| crystal | symmetry | system | method | remark | result | expt. |
|---|---|---|---|---|---|---|
| PbSiGe2 | Pmm2 | Ga_{Pb} center, 1 in 8 | GGA-PBEsol | - | near-Fermi-level density of states (DOS, window half-width ≈ 0.4 eV) 0.143 states/eV per atom | - |
| rock salt ZrN (1 1 0) | - | 9.7 Å film | rev-vdW-DF2 | doubtful: it includes the strain energy of another functional's geometry | surface energy σ 2.9 J/m2 | - |
| Nb2O5 | Pbam | - | GGA-PBE | - | atomic volume 18 A^3/atom | Nb2O5 (C2/c): volume 11.91 Å³/atom (diffraction) |
| TaSiC2 | P63mc | V substituting for Ta, 1 in 8 | MACE-MPA-0 (machine-learned potential) | - | ΔE_sub -0.3 eV | - |
| Sn4VS5Se5 | Cm | Cl_{S} center (site 5 of 5), 10% Cl | r²SCAN | - | calculated width of the largest electronic gap close to EF 0.291 eV; calculated E_LUMO − E_HOMO 0.291 eV | - |
| TiHfSi4 | F222 | - | GGA-PBEsol | - | heat of formation -0.6 eV atom⁻¹ | - |
| InAl2As3 | P3m1 | (11-20) surface, 8.3 Å film | SCAN | - | electron affinity (EA) 4.0 eV | - |
| VTiSi4 (0 1 0) | Amm2 | 5.2 Å film | GGA-PBE | - | nearest-neighbor distance averaged over all atoms 2.476 angstrom; z_max − z_min of the slab's atomic positions 3.842 angstrom; minimum nearest-neighbour distance 2.407 angstrom | - |